Experiment gives Sn3N4 (γ, spinel, Fd-3m) a shear modulus of 64 GPa (nanoindentation). We ran PBEsol on β-tin nitride and found that its shear modulus (Hill average) is 32.40 GPa, its Young's modulus (Hill average) is 88.99 GPa, its elastic constant C11 is 145.9 GPa, its elastic constant C12 is 109.1 GPa, its elastic constant C13 is 73.63 GPa and its elastic constant C33 is 263.2 GPa. We ran PBEsol on orthorhombic SnSi2 (space group Imma) and found that its formation energy is 0.13 eV per atom. We ran LDA on LuAl3 (space group P63/mmc) and found that its density of states within about 0.2 eV of the Fermi level is 0.362 states/eV per atom. We ran PBEsol on a neutral La vacancy in hexagonal LaZn3Si2 (space group P6/mmm) (36-atom cell, from the pure elements) and found that its formation energy is 3.53 eV. We ran r2SCAN+rVV10 on WMo3SeTe7 (space group P3m1) and found that its calculated widest gap near the Fermi level is 0.645 eV and its calculated gap between filled and empty levels is 0.645 eV. When the (100) surface of Ga2AlAsSb2 (space group Imm2) (6.4 Å film) is calculated with PBE, the electron affinity is 4.65 eV. We ran PBE on the (110) facet of tetragonal PbSn4Se5 (space group I4/mmm) (9.0 Å film) and found that its calculated smallest direct gap is 0.254 eV. When monoclinic silicon disulfide (SiS2) (space group P21/c) is calculated with PBE+D3, the electron effective mass is 0.55 electron masses. As measured, bulk GaP (F-43m) has a smallest direct gap of 2.78 eV (E0 end point of the alloy series). We ran HSE06@PBE on the (110) facet of cubic gallium phosphide (17.3 Å film) and found that its calculated smallest direct gap is 2.399 eV. When a thin film exposing the (11-20) face of LaGa2 (about 8 Å thick, with Si for the outermost Ga) is calculated with PBEsol (remark: doubtful), the density of states within about 0.2 eV of the Fermi level is 0.513 states/eV per atom. When the (010) surface of WTiO4 (space group Cmmm) (10.3 Å film) is calculated with PBEsol, the density of states within about 0.2 eV of the Fermi level is 0.654 states/eV per atom. We ran PBEsol on the (111) facet of L12 Pt3Zn (space group Pm-3m) (4.5 Å film) and found that its mean distance to the nearest neighbour is 2.693 Å, its distance between the film's outermost nuclei is 2.309 Å and its shortest distance between two atoms is 2.680 Å. When the (100) facet of rutile chromium dioxide (space group P42/mnm) (6.6 Å film) is calculated with LDA (remark: doubtful: it includes the strain energy of another functional's geometry), the surface energy is 1.54 J/m². We ran MACE-MPA-0 (machine-learned potential) on triclinic MnSb4 (space group P-1) and found that its elastic Debye temperature is 203.8 K. When SiO2 (amorphous) is measured, the ionisation energy is 9.4 eV. We ran PBE+D4 on the (0001) facet of low quartz (silica) (7.3 Å film) and found that its ionization energy is 8.57 eV. We ran rev-vdW-DF2 on monoclinic TlGeF3 (space group P21/m) and found that its calculated smallest direct gap is 3.550 eV. We ran PBE on the (100) facet of orthorhombic CSi2 (space group Imma) (7.7 Å film) and found that its density of states within about 0.2 eV of the Fermi level is 0.291 states/eV per atom. When Te-site Sb in B3 beryllium telluride (1 in 16) is calculated with r2SCAN, the lattice constant a is 5.657 Å, the mean distance from the doped site to its 4 nearest neighbours is 2.423 Å and the change in volume per atom is -0.301 %. When a neutral Se vacancy in monoclinic HfZrSe2Te2 (space group P2/m) (24-atom cell) is calculated with PBEsol, the mean outward shift of the defect site's first shell of neighbours is 0.356 Å and the largest shift of a host atom is 0.364 Å. In the lab, the (0001) surface of Fe2O3 (R-3c) shows a work function of 5.4 eV (α, single crystal, (0001) face, polished and annealed). We ran LDA on the (0001) surface of Fe2O3 (space group R-3c) (6.6 Å film) and found that its work function is 4.72 eV. We ran PBE on the (110) facet of orthorhombic TiSnS4 (space group Imma) (7.5 Å film) and found that its electron affinity is 5.44 eV. When the (110) facet of orthorhombic TiTaAl2 (space group Pmmm) (6.9 Å film) is calculated with PBEsol, the surface energy is 2.01 J/m². We ran r2SCAN+SOC on orthorhombic W3GeSi5 (space group Fmm2) (remark: doubtful: it includes the strain energy of another functional's geometry) and found that its formation energy is -0.20 eV per atom. When a sheet of AlSe (space group C2/m) (1 layer) is calculated with r2SCAN+D3(BJ), the electron effective mass is 0.35 electron masses.